| crystal | symmetry | case | functional | remark | result | experimental value |
|---|---|---|---|---|---|---|
| Ga2TeSe | - | sheet, two layers, parallel, Te over Ga | r²SCAN+rVV10 | doubtful | valence band maximum below the vacuum level 5.8 eV | - |
| tetragonal AlAg | P4/mmm | 1 + 1 superlattice | r²SCAN+rVV10 | - | ρ × λ parallel to the c axis 8.872 10⁻¹⁶ Ω m² | - |
| orthorhombic Ba$_2$SnPbAs$_2$I$_2$ | Pmm2 | 2 + 2 superlattice | PBE | - | mean atomic volume 51 Å3/atom | - |
| Pt$_2$STe | - | ultrathin sheet, two layers, turned 180°, S over Pt | LDA | doubtful | work function 4.8 eV | - |
| trigonal In$_2$Ga$_2$P$_2$SbAs | P3m1 | 1 + 1 superlattice | PBEsol | doubtful | shear modulus (VRH average) 30.40 GPa; isotropic Young's modulus in the Voigt–Reuss–Hill (VRH) scheme 78.03 GPa; elastic modulus C$_{11}$ 102.5 GPa; elastic modulus C$_{12}$ 39.43 GPa; elastic modulus C$_{13}$ 30.93 GPa; elastic modulus C$_{33}$ 134.1 GPa | - |
| L10 NiPd | - | 1 + 1 superlattice | RPBE | - | net magnetization 0.5 μB per atom | - |
| tetragonal MnCoPtNi | P4/mmm | - | PBEsol | - | net magnetization 1.3 μB per atom | - |
| Cr$_2$S$_2$Se | - | ultrathin sheet, two layers, parallel, S over a deeper S | PBE+D3(BJ) | doubtful: the reference from which the result counts may be unsound | interlayer binding energy of the bilayer 0.678 J/m² | - |
| matlockite-type BaFBr | - | - | MACE-MPA-0 (machine-learned potential) | - | mean atomic volume 27 Å3/atom | volume 25.20 Å³/atom (diffraction) |
| hexagonal PdIr | P$\bar{6}$m2 | 3 + 3 superlattice | PBE | - | ρ 16.60 g/cc; average nearest-neighbor distance ⟨d$_{NN}$⟩ 2.732 angstrom; a-axis length 2.765 angstrom; lattice parameter c 13.54 angstrom; average nearest-neighbor distance around Ir (CN = 12) 2.744 angstrom; average nearest-neighbor distance around Pd (CN = 12) 2.785 angstrom | - |
| monoclinic Ga$_4$N$_2$AsP | P2$_1$ | 2 + 2 superlattice | PBEsol | - | mean atomic volume 16 Å3/atom | - |
| infinite-layer CaFeO$_2$ | P4/mmm | - | PBEsol | - | mean density of states in a window of roughly ±0.4 eV centred on E$_F$ 0.435 states/eV per atom; spin polarization near E$_F$ -56.69 %; largest on-site spin moment 2.628 μ_B | - |
| hexagonal yttrium nickelate (YNiO$_3$) | P6$_3$/mmc | - | LDA | - | mean atomic volume 11 Å3/atom | - |
| platinum disulfide (PtS$_2$) | - | ultrathin sheet, two layers, parallel, S over a deeper S | PBE+D3(BJ) | - | electron affinity (EA) 4.7 eV | - |
| orthorhombic ZrIn | Pnma | - | PBEsol | - | mean atomic volume 23 Å3/atom | - |
| tungsten diselenide (WSe$_2$) | - | ultrathin sheet, two layers, turned 180°, Se over Se | rev-vdW-DF2 | - | interlayer binding energy of the bilayer 0.236 J/m² | - |
| cubic MnCo$_3$ | Pm$\bar{3}$m | - | r²SCAN | doubtful | computed band gap 0.0 eV | - |
| MoSSe | - | sheet, two layers, parallel, Se over a hollow | PBE | - | computed lowest direct band-gap energy E$_{dir}$ 1.099 eV | - |
| Cd2SeSO8 | Amm2 | superlattice with a 1 + 1 repeat | MACE-MPA-0 (machine-learned potential) | - | heat of formation -1.3 eV atom⁻¹ | - |
| tetragonal Mn$_2$Co$_2$SbAs | P$\bar{4}$m2 | 2 + 2 superlattice | r²SCAN | doubtful | net magnetization 1.0 μB per atom | - |
| Ti$_2$Te$_2$P | - | ultrathin sheet, two layers, turned 180°, Te over Te | r²SCAN+D3(BJ) | - | a-axis length 3.620 angstrom; average nearest-neighbor distance ⟨d$_{NN}$⟩ 2.592 angstrom; vertical distance between the top and bottom atoms 16.57 angstrom; interlayer separation d (center to center) 10.28 angstrom | - |
| monoclinic Cd$_4$S$_2$TeSe | Pm | 1 + 1 superlattice | PBEsol | doubtful: the gap is so narrow that the bands may be inverted | orientationally averaged effective hole mass (harmonic average) 0.147 m_e | - |
| orthorhombic ZrVRe | Imma | - | PET-OMAD-S (machine-learned potential) | - | Debye temperature (elastic) 261.9 K | - |
| NiIr | P4/mmm | 1 + 1 superlattice | rSCAN | - | mean density of states in a window of roughly ±0.4 eV centred on E$_F$ 1.224 states/eV per atom; Drude ħω_p (rms average over x, y and z) 7.393 eV; ħω_p,ab 7.618 eV; intraband plasma frequency ω$_p$ (E ∥ c) 6.921 eV; (ρλ)_avg over directions 4.958 10⁻¹⁶ Ω m²; in-plane ρ$_0$ × λ (⊥ c) 4.743 10⁻¹⁶ Ω m² | - |